DFT results

compound & symmetry & case & experimental value & method & remark & result \\
\hline
CrF4Mg & Cmmm & - & - & DFT (PBE) & doubtful & density of states within about 0.2 eV of the Fermi level 0.394 states/eV per atom; largest spin moment on one atom 3.148 μB \\
MnPtNi6 & Fm-3m & - & - & PET-OMat-S (machine-learned potential) & - & bulk modulus 199 GPa \\
AsCd2I & P3m1 & - & - & PET-OMat-S (machine-learned potential) & without LO-TO splitting & top optical phonon 122 cm-1 \\
BInN2 & P3m1 & - & - & PET-OMat-S (machine-learned potential) & without LO-TO splitting & top optical phonon 1128 cm-1 \\
Co3Ge2SiTi3 & P-6 & (0001) biaxial strain, ε = +1% & - & revPBE & - & theoretical band gap 0.00 eV \\
GST-124 (GeSb2Te4) & - & 2D form & - & PET-OMat-S (machine-learned potential) & - & lowest optical phonon at the zone centre (negative if imaginary) 24.51 cm⁻¹ \\
cobalt dichloride (CoCl2) & - & 2D form, strained +1.2% along both in-plane axes & - & r2SCAN meta-GGA & - & ionization energy 6.99 eV \\
Al4Ni3 & C2/m & uniaxially strained by +2% along [010] & - & DFT (PBE) & - & density of states within about 0.2 eV of the Fermi level 0.502 states/eV per atom \\
GeSi & P-3m1 & - & - & DFT (PBE) & - & density 3.810 g/cm³; mean distance to the nearest neighbour 2.417 Å; lattice constant a 3.944 Å; lattice constant c 6.516 Å; mean distance from the Ge site to its 4 nearest neighbours 2.443 Å \\
Hf3ZrO8 & Pm-3m & - & - & DFT (PBE) & - & hole mass (harmonic mean over directions) 0.727 m_e \\
C5Si11 & Pm & - & - & DFT (PBE) & - & density of states within about 0.4 eV of the Fermi level 0.239 states/eV per atom \\
NbO8Sc2Ta & I-4 & - & - & DFT (PBEsol) & - & mean electron mass 2.43 m_e \\
CdCu3O8Sn2 & Imm2 & - & - & DFT (PBEsol) & - & volume 12.1 Å³/atom \\
C2SiW & P3m1 & (0001) biaxial strain, ε = +0.75% & - & MACE-MPA-0 (machine-learned potential) & - & volume 11.6 Å³/atom \\
In5GaAsP2Sb3 & Pm & +3.6% shear strain between [010] and [001] & - & DFT (PBEsol) & - & energy relative to the unstrained cell 2.503 meV/atom; shear stress 0.763 GPa \\
B2 nickel monoaluminide & Pm-3m & - & volume = 11.96 Å³/atom (diffraction) & DFT (PBE) & - & volume 12.1 Å³/atom \\
HfZrNbN3 & P-3m1 & -1% uniaxial strain along [11-20] & - & PET-OMAD-S (machine-learned potential) & - & energy relative to the unstrained cell 1.029 meV/atom; uniaxial stress, positive in tension -2.923 GPa \\
fluorite-type nickel disilicide & - & uniaxial ε_[001] = -4.5%, ε_⊥ = 0 & - & DFT-LDA & - & density of states within about 0.2 eV of the Fermi level 0.284 states/eV per atom; mean Fermi velocity 6.370 10⁵ m/s \\
AsGa2P & P3m1 & - & - & DFT (PBE) & - & volume 22.2 Å³/atom \\
Cd5S4Te & I4/m & - & - & SevenNet-l3i5 (machine-learned potential) & - & bulk modulus 62 GPa \\
griceite (lithium fluoride) & - & - & electronic permittivity = 1.9 (from n squared), refractive index = 1.392 (single crystal, average index) & PBE+D3 & - & mean electronic relative permittivity 2.059; long-wavelength refractive index (mean over directions) 1.435; birefringence (extraordinary less ordinary index) 0.000 \\
cadmium metastannate (CdSnO3) & C2/m & - & - & DFT-LDA & doubtful & hole mass (harmonic mean over directions) 1.521 m_e \\
Si2N2O & Cmc21 & -3% biaxial strain in the (001) plane, other dimensions held & - & HSE06@PBE & - & theoretical smallest direct gap 7.075 eV \\
CdHgTe2 & P3m1 & uniaxial ε_[1-100] = +2.4%, ε_⊥ = 0 & - & DFT (PBE) & - & energy relative to the unstrained cell 3.029 meV/atom; uniaxial stress, positive in tension 1.203 GPa \\
Hg2Mg2S3Se & P3m1 & - & - & SevenNet-l3i5 (machine-learned potential) & - & lowest optical phonon at the zone centre (negative if imaginary) 24.89 cm⁻¹ \\
HSeY & P-6m2 & (0001) biaxial strain, ε = +1.5% & - & DFT (PBE) & - & lowest optical phonon at the zone centre (negative if imaginary) 173.8 cm⁻¹; mean electronic relative permittivity 8.767; long-wavelength refractive index (mean over directions) 2.961 \\
Cd4Sc & I4/m & - & - & DFT (PBEsol) & - & volume 20.5 Å³/atom \\
titania (TiO2) & P3221 & (11-20) biaxial strain, ε = +2.4% & - & DFT (PBEsol) & - & energy relative to the unstrained cell 5.970 meV/atom; mean in-plane stress, positive in tension 2.191 GPa \\
BInP2 & R3m & (10-10) biaxial strain, ε = +1.5% & - & DFT (PBE) & - & volume 18.9 Å³/atom \\
niobium monoarsenide (NbAs) & I41md & - & volume = 17.39 Å³/atom (diffraction) & r2SCAN meta-GGA & - & volume 17.6 Å³/atom \\
Pb2Se3Sn2Te & P4/mmm & - & - & r2SCAN meta-GGA & - & volume 29.9 Å³/atom \\
TlI-type AgCl & Cmcm & - & AgCl (Fm-3m): volume = 21.33 Å³/atom (diffraction) & DFT (PBE) & - & volume 21.4 Å³/atom \\